DFT results

Ba₂CdSi₂O₇ (space group #113) was studied in DFT-r2SCAN, where its atomic volume equals 16.2 Å3/atom. Cu₂Mn₄Te₅ (space group #5) was studied in DFT-r2SCAN, where its atomic volume equals 27.6 Å3/atom. Cs4CaNi3F12 (space group R-3m) was studied in r2SCAN+U, where its atomic volume equals 16.8 Å3/atom. Within DFT-r2SCAN, Na2ZrSnS4 (space group Cmmm) is found to have an atomic volume of 21.3 Å3/atom. Within r2SCAN+rVV10, LiGa₂BrCl₆ (space group #5) is found to have an atomic volume of 27.7 Å3/atom. Experiment gives K2CO3 (P21/c) a volume of 15.71 Å³/atom (diffraction). Within DFT-r2SCAN, salt of tartar (K₂CO₃) (space group #189) is found to have an atomic volume of 17.2 Å3/atom. Within DFT-HSE06, RaBe₂N₂ (space group #140) is found to have an atomic volume of 14.1 Å3/atom. In the lab, Sr3SiO (Pnma) shows a volume of 25.54 Å³/atom (diffraction). Within r2SCAN+rVV10, Sr3SiO (space group Pnma) is found to have an atomic volume of 25.3 Å3/atom. RaB₆ (space group #221) (spin polarization neglected) was studied in DFT-PBE, where its atomic volume equals 11.5 Å3/atom. Within DFT-r2SCAN, GdAu₂In₇ (space group #139) is found to have an atomic volume of 24.1 Å3/atom. Within r2SCANh, Ba₂BN₂H (space group #63) is found to have an atomic volume of 19.3 Å3/atom. Within r2SCAN+rVV10, Cs2TlBiBr6 (space group P-3m1) is found to have an atomic volume of 41.6 Å3/atom. Within DFT-r2SCAN, ScZrTe₂ (space group #194) is found to have an atomic volume of 24.7 Å3/atom. Li2BiFe3O8 (space group R-3m) was studied in r2SCAN+U, where its atomic volume equals 11.4 Å3/atom. Gd₂AgGa₃ (space group #156) was studied in DFT-r2SCAN, where its atomic volume equals 21.3 Å3/atom. sodium cobalt diphosphate (Na₂CoP₂O₇) (space group #15) was studied in DFT-HSE06, where its atomic volume equals 11.6 Å3/atom. Within DFT-r2SCAN, ZrFe2Si2 (space group I4/mmm) (no spin) is found to have an atomic volume of 13.6 Å3/atom. Within DFT-r2SCAN, LiMo₃C₂O₂ (space group #194) is found to have an atomic volume of 9.7 Å3/atom. ThHfO4 (space group I41/amd) was studied in DFT-r2SCAN, where its atomic volume equals 16.1 Å3/atom. calcium thioaluminate (CaAl₂S₄) (space group #82) was studied in DFT-r2SCAN, where its atomic volume equals 23.2 Å3/atom. Within DFT-r2SCAN, RbBaBr₃ (space group #62) is found to have an atomic volume of 38.2 Å3/atom. Experiment gives Eu2GeS4 (P21/m) a volume of 24.56 Å³/atom (diffraction). Eu2GeS4 (space group P21/m) was studied in r2SCAN+rVV10, where its atomic volume equals 24.4 Å3/atom. Experimentally, CsPbF3 (Pm-3m) has a volume of 22.12 Å³/atom (diffraction). caesium lead fluoride (CsPbF₃) (space group #167) was studied in r2SCAN+rVV10, where its atomic volume equals 21.8 Å3/atom. ordered PBr₀.₅Cl₃.₅ (space group #4) was studied in r2SCAN+D4, where its atomic volume equals 28.9 Å3/atom.